DFT results

Na4TlI5 (Immm), (010) face, d_slab = 13.2 Å / HSEsol / theoretical E_gap 4.17 eV
Ca3Pt4Si2 (C2/m), (010) surface, 6.4 Å film / optB88-vdW (remark: doubtful: it includes the strain energy of another functional's geometry) / surface energy 1.25 J/m^2
Ca2Mg3Au2Ga (Cm), (010) surface, 4.4 Å film / SOGGA (remark: doubtful) / density of states within about 0.2 eV of the Fermi energy 0.757 states/eV per atom
ordered Ga0.7Al0.3 (C2/m), (110) face, d_slab = 7.7 Å / GGA-PBEsol / density of states within about 0.2 eV of the Fermi energy 0.359 states/eV per atom
ordered Bi4Se2.5S0.5 (C2/m) / r2SCAN+D3(BJ) (remark: doubtful: it includes the strain energy of another functional's geometry) / enthalpy of formation -0.30 eV/atom
Sr4Cu2Al3 (C2/m), (110) face, d_slab = 7.8 Å / r2SCAN+SOC / E_vac − EF 2.46 eV
Zr4FeNiAs2 (Pm) / GGA-PBEsol / density of states within about 0.4 eV of the Fermi energy 0.808 states/eV per atom
chalcopyrite CuInS2 (I-42d) / PBE0 / theoretical largest energy gap near the Fermi level 1.961 eV / theoretical electronic gap between occupied and empty levels 1.961 eV [experimental value: band gap 1.53 eV (chalcopyrite, single crystal, 300 K, spectroscopic ellipsometry)]
Ta4SnC2P, slab cut parallel to the (11-20) plane, thickness: approx. 8 Å, indexing: ordered cell, substitution: Ge for outermost Sn / r²SCAN / density of states within about 0.2 eV of the Fermi energy 0.494 states/eV per atom
KCuS (P63/mmc) / RS-DDH / theoretical largest energy gap near the Fermi level 1.918 eV / theoretical electronic gap between occupied and empty levels 1.918 eV
Ru4Ta3NbC6 (P1) / PET-OMat-S (machine-learned potential) / enthalpy of formation -0.10 eV/atom
LaCu3O4 (Pm-3n), Cu-site Fe (FeCu), 1/12 substitution / r2SCAN+rVV10 / ΔE_sub -1.28 eV
Zr3Mn3Ge2Si (P-62m), (10-10) face, d_slab = 11.3 Å / r²SCAN (remark: doubtful) / surface energy 2.18 J/m^2
Sc2CrF8 (C2/m), (110) surface, 15.3 Å film / PET-OMat-S (machine-learned potential) / surface energy 0.53 J/m^2
LuCuSi (P63/mmc), (11-20) face, d_slab = 6.1 Å / r2SCAN+SOC / E_vac − EF 4.40 eV
Zr6NiGa2 (P-62m), neutral missing Zr atom (VZr) (14-fold site), 27-atom simulation cell, with respect to the elemental phases / MACE-MPA-0 (machine-learned potential) / defect formation energy 2.52 eV